DFT results

ZrNbTi2Ge2Si6 [C2]
functional: r²SCAN
average distance from the Nb site to its 10 nearest neighbors: 2.728 Å

ordered Mg₀.₅Cd₀.₅PbO₂ [P4mm]
functional: LDA
volume per atom: 16.7 Å^3/atom

BaH₂ [Fm3̄m]
functional: SevenNet-l3i5+D3(BJ) (machine-learned potential)
volume per atom: 20.9 Å^3/atom
experiment: BaH2 (Pnma): volume = 18.54 Å³/atom (diffraction)

Cu₂WS₂Se₂, 2D form
functional: HSEsol
remark: doubtful: the step to a band edge, which was taken from another method's bands, may not hold here
computed E_g: 2.21 eV

Lu₂Pt₈GaSb [R3m], at p = 5 GPa
functional: SevenNet-0 (machine-learned potential)
volume per atom: 17.9 Å^3/atom

SbFeNi₂O₆ [R3]
functional: MACE-MPA-0 (machine-learned potential)
volume per atom: 10.7 Å^3/atom

β-BiI [C2/m], +4.5% biaxial strain in the (001) plane
functional: PBE+D3(BJ)
remark: doubtful
directionally averaged hole effective mass (harmonic mean): 0.495 m_e

ordered Cd₃As₁.₅Sb₀.₅ [R3̄m]
functional: LDA
volume per atom: 25.9 Å^3/atom

VMoN₂ [P3m1]
functional: PBE
ρ_calc: 7.715 g/cm³
mean nearest-neighbor separation: 2.108 Å
lattice parameter a: 2.811 Å
c-axis lattice parameter: 11.01 Å
average distance from the V site to its 6 nearest neighbors: 2.090 Å

Ga3Al3N5P [Cm]
functional: r²SCAN
computed min. direct gap: 0.304 eV

W₃Nb [Cmmm]
functional: MACE-MPA-0 (machine-learned potential)
remark: without LO-TO splitting
maximum zone-center phonon frequency (no LO-TO splitting): 219 cm^-1

ordered Hg₀.₅Mg₀.₅Se₀.₅Te₀.₅ [R3m]
functional: PBE
remark: without LO-TO splitting
maximum zone-center phonon frequency (no LO-TO splitting): 231 cm^-1

TaNbN2 [Cm]
functional: PBE
remark: doubtful
directionally averaged hole effective mass (harmonic mean): 0.181 m_e

Sc₂Ru₃Ni₃C₂ [P4̄m2], (001) plane strained biaxially by -1%
functional: PBE
volume per atom: 12.5 Å^3/atom

SrCr₃O₇ [Pmmn]
functional: PBE+U
lattice parameter a: 5.390 Å
b: 10.70 Å
c-axis lattice parameter: 5.332 Å

Ti3Ir3GeSi2 [P-62m]
functional: r²SCAN
DOS near E_F (about ±0.2 eV): 0.591 states/eV per atom

HfZr₄V₂N₇ [Cm]
functional: PBEsol
DOS near E_F (about ±0.4 eV): 0.417 states/eV per atom

ordered Mg₀.₅Zn₀.₅O [P4/mmm], (001) plane strained biaxially by +1.5%
functional: HSE06@PBE
computed min. direct gap: 4.377 eV
experiment: Mg0.5Zn0.5O (alloy, P63mc): band gap = 4.5 eV (film)

GeSb₂SeTe₃ [R3m], uniaxial strain ε = -0.75% along [112̄0]
functional: optB88-vdW
energy difference ΔE with respect to the unstrained lattice: 0.283 meV/atom
uniaxial stress σ (positive in tension): -0.385 GPa

MgY₂NiCu [Cmmm]
functional: optB86b-vdW
volume per atom: 20.5 Å^3/atom

ordered Sn₀.₅Ge₀.₅ [C2/m]
functional: PBEsol
electronic DOS g(E_F): 0.473 states/eV per atom
VRH shear modulus G: 26.35 GPa
E_Hill: 69.53 GPa

4H-SiC [P6₃mc], (101̄0) plane strained biaxially by -1.5%
functional: HSE06@PBE
computed E_g: 3.13 eV
experiment: unstrained SiC (4H, P63mc): band gap = 3.2 eV (298 K)

BaSrV3O9 [Cc]
functional: PBE+U
largest local magnetic moment (spin contribution): 1.030 Bohr magnetons

PtNi₃Si₄ [Pm], applied [100]–[010] shear of +1.12%
functional: PBE
DOS near E_F (about ±0.2 eV): 0.302 states/eV per atom
energy difference ΔE with respect to the unstrained lattice: 0.501 meV/atom
shearing stress (τ): 1.173 GPa